Calculated properties

Ba8V7O22 (space group R-3m) was studied in PBEsol+U, on the structure from r2SCAN+U, of the electrons alone, at long wavelengths, where its birefringence equals 0.340 and its refractive index equals 2.695.
Experiment gives CaAl2O4 (P21/c) a size of the birefringence of 0.02 (single crystal, at 589 nm) and a refractive index of 1.643 (at 589 nm, single value). calcium ferrite-type CaAl<sub>2</sub>O<sub>4</sub> was studied in r2SCAN0, of the electrons alone, at long wavelengths, where its birefringence equals 0.010 and its refractive index equals 1.771.
Within r2SCANh, of the electrons alone, at long wavelengths, Mg<sub>3</sub>MoO<sub>6</sub> (space group R3) is found to have a birefringence of 0.026 and a refractive index of 2.003.
BiCuTe<sub>2</sub> (space group P3m1) was studied in r2SCAN, of the electrons alone, at long wavelengths, where its birefringence equals 0.980 and its refractive index equals 5.168.
SrZrO3 (space group Pnma) was studied in PBE0, of the electrons alone, at long wavelengths, where its birefringence equals 0.008 and its refractive index equals 1.999.
As measured, Dy2O3 (C2/m) has a refractive index of 2.035 (B, at 589 nm). Within r2SCAN0, of the electrons alone, at long wavelengths, monoclinic Dy2O3 (space group C2/m) is found to have a birefringence of 0.036 and a refractive index of 1.934.
In the lab, SrCrO4 (P21/c) shows a refractive index of 2.01. Within r2SCANh, of the electrons alone, at long wavelengths, monazite-type SrCrO<sub>4</sub> is found to have a birefringence of 0.072 and a refractive index of 1.809.
Experimentally, MgWO4 (P2/c) has a refractive index of 2.0478 (at 633 nm, middle principal value, prism coupler). Within r2SCAN+U, of the electrons alone, at long wavelengths, wolframite-type MgWO<sub>4</sub> (space group P2/c) is found to have a birefringence of 0.206 and a refractive index of 2.015.
CsK2Sc(PO4)2 (space group P-3m1) was studied in r2SCAN, of the electrons alone, at long wavelengths, where its birefringence equals 0.037 and its refractive index equals 1.687.
LaBi<sub>4</sub>Fe<sub>5</sub>O<sub>15</sub> (space group P1) was studied in HSE06, on the structure from r2SCAN+U, of the electrons alone, at long wavelengths, where its birefringence equals 0.120 and its refractive index equals 2.479.
Within HSEsol, of the electrons alone, at long wavelengths, defect chalcopyrite ZnGa<sub>2</sub>Te<sub>4</sub> is found to have a birefringence of 0.025 and a refractive index of 2.944.
Ca<sub>2</sub>MoO<sub>5</sub> (space group C2) was studied in r2SCANh, of the electrons alone, at long wavelengths, where its birefringence equals 0.130 and its refractive index equals 1.844.
CaGeN2 (space group I-42d) was studied in r2SCANh, of the electrons alone, at long wavelengths, where its birefringence equals 0.066 and its refractive index equals 2.225.
Mg2Si2Sb3P (space group C2) was studied in r2SCANh, of the electrons alone, at long wavelengths, where its birefringence equals 0.119 and its refractive index equals 3.128.
Within r2SCANh, of the electrons alone, at long wavelengths, ordered Sr<sub>0.2</sub>Ca<sub>0.8</sub>O (space group C2/m) is found to have a birefringence of 0.001 and a refractive index of 1.841.
Hf15SiO32 (space group P1) was studied in r2SCAN, of the electrons alone, at long wavelengths, where its birefringence equals 0.070 and its refractive index equals 2.112.